DFT results

| Formula | Symmetry | Theory | Result | experiment |
|---|---|---|---|---|
| Ag9Ge2O8I | C2/m | DFT (r2SCAN) | elastic stiffness C11 126 GPa; elastic stiffness C12 78.8 GPa; elastic stiffness C13 79.4 GPa; elastic stiffness C22 74.8 GPa; elastic stiffness C23 59.7 GPa; elastic stiffness C33 85.8 GPa | - |
| Co7Ir3 intermetallic | C2/m | DFT (r2SCAN) | ρλ product along the least favorable axis 9.58 ×10⁻¹⁶ Ω m²; transport spin polarization 11 % | - |
| NASICON-type Ti4Sn(PO4)6 | - | DFT (r2SCAN) | mean atoms-in-molecules (AIM) basin volume for Ti 6.8 Å3; mean atoms-in-molecules (AIM) basin volume for Sn 20.9 Å3; mean atoms-in-molecules (AIM) basin volume for P 2.7 Å3; mean atoms-in-molecules (AIM) basin volume for O 15.5 Å3 | - |
| ordered IrSn0.25Si0.75 | Pm | DFT (r2SCAN) | mean atoms-in-molecules (AIM) basin volume for Ir 20.0 Å3; mean atoms-in-molecules (AIM) basin volume for Sn 15.4 Å3; mean atoms-in-molecules (AIM) basin volume for Si 9.6 Å3 | - |
| Mg5CrRh6 intermetallic | Immm | DFT (r2SCAN) | ρλ product along the least favorable axis 18.9 ×10⁻¹⁶ Ω m² | - |
| FeNi | P4/nmm | DFT (r2SCAN) | V/N 11.2 Å³ per atom | FeNi (P4/mmm): volume = 11.49 Å³/atom (diffraction) |
| Ni(O2)Cl | P-1 | r²SCAN+U+rVV10 | shortest O–O bond length 1.31 Å; distance between the nearest nickel and oxygen atoms 1.96 Å; distance between the nearest nickel and chlorine atoms 2.38 Å | - |
| Cs2MgVF6 | Fm-3m | r²SCAN+U shifted to the HSE06 gap | direct absorption onset at α = 10 μm⁻¹ 9.51 eV; α_dir(589 nm) 0.00 per μm; ideal solar conversion efficiency of a 0.5 micron thick PV cell without phonon-assisted absorption 0.0 % | - |
| Sc3Zr4TaN8 (scandium zirconium tantalum nitride) | R-3m | DFT (r2SCAN) | number of electrons in occupied 2p states per N atom 4.2; occupied N 2p band center relative to the Fermi level -5.13 eV | - |
| Rb4OTe | Cmcm | r²SCAN+rVV10 | energy separation between the two highest valence bands 0.00 eV | - |
| C4H5N3 | Cmc21 | r²SCAN+rVV10 shifted to the HSE06 gap | direct absorption onset at α = 1 μm⁻¹ 6.06 eV; calculated blueshift of the absorption onset from the bandgap 0.05 eV; direct absorption onset at α = 10 μm⁻¹ 6.23 eV; α_dir(589 nm) 0.00 per μm; ideal solar conversion efficiency of a 0.5 micron thick PV cell without phonon-assisted absorption 0.0 % | - |
| La2MgIr4Sn3 intermetallic | P-4m2 | DFT (r2SCAN) | electric field gradient V_zz at La 4.81 ×10²¹ V/m²; La-site field-gradient asymmetry parameter 0.86; size of the La NMR quadrupolar coupling C_Q 23.9 MHz; frequency of the uppermost La NQR line 4.72 MHz; electric field gradient V_zz at Mg 0.20 ×10²¹ V/m²; Mg-site field-gradient asymmetry parameter 0.00 | - |